Simulation summary

- monoclinic AgBi2S3Br (space group No. 11): hybrid DFT (HSE06) computed direct band gap 1.991 eV
- D023 zirconium trialuminide, at 6 GPa: PET-OMat-S (machine-learned potential) volume 17 Å^3/atom [experimental value: ZrAl3 (I4/mmm) at ambient pressure: volume 17.28 Å³/atom (diffraction)]
- trigonal Mg2Cd4Se3Te3 (space group No. 156): GLLB-SC hole conductivity effective mass (directional harmonic mean) 0.345 m_e
- ferroelectric lithium niobate: DFT (r2SCAN) computed band gap Eg 4.0 eV [experimental value: optical gap 3.7 eV (298 K)]
- orthorhombic CuAsF4 (space group No. 65): DFT-PBE (remark: doubtful) average DOS within approximately ±0.2 eV of the Fermi level 0.346 states/eV per atom
- AgCuCo2F6 (space group P21/m): DFT (r2SCAN) largest atomic spin magnetic moment 2.740 μB
- Li2AgAl (space group Fm-3m): DFT-PBE volume 16 Å^3/atom [experimental value: Li2AgAl (F-43m): volume 16.00 Å³/atom (diffraction)]
- In5Ga3Se5S3 (space group Pm), +1% biaxial strain in the (001) plane: PBE+D3 volume 28 Å^3/atom
- hexagonal ordered W0.5Mo0.5SSe (space group No. 187), at 8 GPa: GFN1-xTB (tight binding) (remark: without LO-TO splitting) ω_max(Γ) 422 cm⁻¹
- rhombohedral ZrTa4C5 (space group No. 166): PET-MAD-S 1.6 (machine-learned potential) B0 248 GPa
- MgZnO2 (space group Cm), +1.5% biaxial strain in the (001) plane, other dimensions held: DFT-PBEsol lowest zone-center optical phonon frequency (negative if imaginary) 107.9 cm⁻¹, one-third of the trace of the high-frequency dielectric tensor 3.792, static refractive index n(0) averaged over directions 1.947
- Cs2Ag4Cl4IBr (space group Pm): BLYP computed direct band gap 2.190 eV